DFT results

We ran HSE06 on Zn<sub>Al</sub> (site 1 of 7) in monoclinic MoAl<sub>4</sub> (space group Cm, monoclinic) (1-in-24 replacement) and found that its energy of substitution is 1.1 eV.

We ran PBEsol on monoclinic Pb<sub>6</sub>Sn<sub>2</sub>Te<sub>3</sub>S<sub>5</sub> (space group Cm, monoclinic) and found that its heat of formation is -0.4 eV per atom.

When monoclinic W<sub>2</sub>Mo<sub>3</sub>S<sub>2</sub>Se<sub>8</sub> (space group Cm, monoclinic) is calculated with r2SCAN+D3(BJ), the heat of formation is -0.8 eV per atom.

We ran HSE06 on the (100) orthorhombic Cu<sub>2</sub>GeSTe<sub>2</sub> surface (space group Imm2, orthorhombic) (d<sub>slab</sub> = 4.2 Å) (remark: doubtful: this k-mesh is coarse for a metal) and found that its E<sub>vac</sub> − E<sub>VBM</sub> is 5.3 eV.

We ran r2SCAN+rVV10 on monoclinic TaW<sub>3</sub>S<sub>4</sub>Se<sub>4</sub> (space group Pm, monoclinic) and found that its density of states N(E) averaged over approximately E<sub>F</sub> ± 0.4 eV is 0.265 states/eV per atom.

We ran LDA on the (100) tetragonal Li<sub>2</sub>CN<sub>2</sub> surface (space group I4/mmm, tetragonal) (d<sub>slab</sub> = 3.7 Å) and found that its calculated E<sub>g</sub> is 3.6 eV.

We ran GAM on tetragonal Co<sub>2</sub>NiAg (space group P4mm, tetragonal) (remark: doubtful: it includes the strain energy of another functional's geometry) and found that its heat of formation is 0.3 eV per atom.

When the (100) monoclinic CoNi<sub>2</sub>Au<sub>3</sub>Sn<sub>6</sub> surface (space group C2/m, monoclinic) (d<sub>slab</sub> = 6.3 Å) is calculated with PBEsol, the surface energy per unit area is 1.2 J/m^2.

We ran r2SCAN-L on cubic La<sub>2</sub>IrPd (space group Fm-3m, cubic) (remark: doubtful: it includes the strain energy of another functional's geometry) and found that its heat of formation is -0.8 eV per atom.

We ran PBEsol on the (010) monoclinic SrVO<sub>3</sub> surface (space group P2<sub>1</sub>/m, monoclinic) (d<sub>slab</sub> = 7.9 Å) and found that its surface energy per unit area is 0.6 J/m^2.

We ran PBEsol on V<sub>Hf</sub> (q = 0) in tetragonal HfTi<sub>3</sub>Zn<sub>4</sub> (space group P4/mmm, tetragonal) (simulation box of 32 atoms) (remark: doubtful: the moment doesn't fit the electron count, so bands are partly filled on this k-mesh) and found that its calculated HOMO-LUMO energy gap ΔE<sub>HL</sub> is 0.000 eV.

When monoclinic Mg<sub>2</sub>Hg<sub>2</sub>SeS<sub>3</sub> (space group Pm, monoclinic) is calculated with PBEsol (remark: doubtful), the static relative permittivity is 12.

We ran HSEsol on the (110) tetragonal VIr<sub>2</sub>Zn surface (space group P4/mmm, tetragonal) (d<sub>slab</sub> = 5.9 Å) (remark: doubtful: it includes the strain energy of another functional's geometry) and found that its surface energy per unit area is 2.9 J/m^2.

In experiments on undoped MgGeO3 (Pbca), the optical gap is 5.68 eV (polycrystal, 295 K, diffuse reflectance). We ran HSE06 on Hf substituting for Mg in post-perovskite MgGeO3 (space group Cmcm) (1 in 6) and found that its calculated largest energy gap near the Fermi level is 2.883 eV and its calculated HOMO-LUMO energy gap ΔE<sub>HL</sub> is 2.883 eV.

When the (010) surface of In4AsSb3 (space group C2/m) (4.2 Å film) is calculated with LDA, the E<sub>vac</sub> − E<sub>F</sub> is 4.8 eV.

We ran r2SCAN on ScPd14Zn (space group P4/mmm) and found that its density of states N(E) averaged over approximately E<sub>F</sub> ± 0.4 eV is 1.034 states/eV per atom.

When Bi<sub>Te</sub> (site 1 of 3) in trigonal Mo<sub>2</sub>V<sub>2</sub>S<sub>5</sub>Te<sub>3</sub> (space group P3m1, trigonal) (1-in-9 replacement) is calculated with r2SCAN+rVV10, the density of states N(E) averaged over approximately E<sub>F</sub> ± 0.4 eV is 0.340 states/eV per atom, the near-E<sub>F</sub> spin polarization is -7.41 %, the total spin magnetic moment of the cell is 5.986 μB and the maximum local spin moment is 1.128 μB.

We ran PBEsol+D3 on SrCaHgAs2 (space group Cmc21) (remark: doubtful: the gap is so narrow that the bands may be inverted) and found that its hole conductivity effective mass (directional harmonic mean) is 0.088 m0.

When Ti<sub>Zr</sub> in cubic ZrIrPdAl (space group F-43m, cubic) (1-in-8 replacement) is calculated with r2SCAN, the density of states N(E) averaged over approximately E<sub>F</sub> ± 0.4 eV is 0.546 states/eV per atom.

We ran PBEsol+D3 on Mg<sub>In</sub> (5-fold site) in rhombohedral Cd<sub>3</sub>In<sub>2</sub>O<sub>6</sub> (space group R3m, rhombohedral) (1-in-6 replacement) (remark: doubtful: a missing or small moment may come from starting with too little spin, or none) and found that its total spin magnetic moment of the cell is 0.000 μB and its maximum local spin moment is 0.000 μB.

We ran optB88-vdW on Mo<sub>Ta</sub> in tetragonal HfTaAg (space group P4/nmm, tetragonal) (1-in-8 replacement) and found that its density of states N(E) averaged over approximately E<sub>F</sub> ± 0.4 eV is 0.786 states/eV per atom.

When the (100) surface of V5Cr (space group Cmmm) (8.3 Å film) is calculated with LDA, the E<sub>vac</sub> − E<sub>F</sub> is 4.9 eV.

We ran PBEsol on B<sub>i</sub> (q = 0) in hexagonal Mg<sub>3</sub>BN<sub>3</sub> (space group P6<sub>3</sub>/m, hexagonal) (simulation box of 28 atoms) and found that its calculated HOMO-LUMO energy gap ΔE<sub>HL</sub> is 0.000 eV.

We ran PBEsol on orthorhombic Sr<sub>2</sub>MgP<sub>2</sub> (space group Cmc2<sub>1</sub>, orthorhombic) and found that its average electron effective mass is 0.36 m0.